Simulation summary

compound, space group, system, theory, remark, result, experiment
SnBrCl, #129, -, WC, -, calculated E_g^dir 2.597 eV, -
HfSSe, #186, -, MACE-MPA-0+D3(BJ) (machine-learned potential), -, volume 22.6 Å³ per atom, -
KBiF6, P42/mcm, -, PBEsol, -, volume 17.8 Å³ per atom, KBiF6 (P-4c2): volume 17.33 Å³/atom (diffraction)
ordered Cd0.75Zn0.25Se, #6, -, CHGNet 0.3.0 (machine-learned potential), -, volume 28.2 Å³ per atom, -
Pb2ScVO6, #123, -, PET-OMat-S (machine-learned potential), -, volume 13.0 Å³ per atom, -
Sc2SSeTe, -, sheet, PBE, doubtful, E_vac − E_VBM 5.56 eV, -
Ti2TaNi2PdGe3, Amm2, +0.75% biaxial strain in the (001) plane, PBE, "doubtful: the average over energy may be far from the value at the Fermi level itself, and can even change the other way", mean density of states in a window of roughly ±0.2 eV centred on E_F 0.532 states/eV per atom, -
AlB7As8, #25, -, r2SCAN+D3(BJ), -, formation enthalpy 0.41 eV atom⁻¹, -
ordered Cd0.5Zn0.5Te, #156, -, HSE06@PBE, -, calculated VBM–CBM gap 1.61 eV, -
MnVO3F2, #11, -, PBE+U, -, maximum local spin moment 3.830 Bohr magnetons, -
ordered NaTa0.5Nb0.5O3, #6, -, MACE-MPA-0 (machine-learned potential), doubtful, volume 12.9 Å³ per atom, -
ordered Sc0.25Ga0.25Al0.5N, #8, -, PBEsol, -, m_e* 0.28 mₑ, -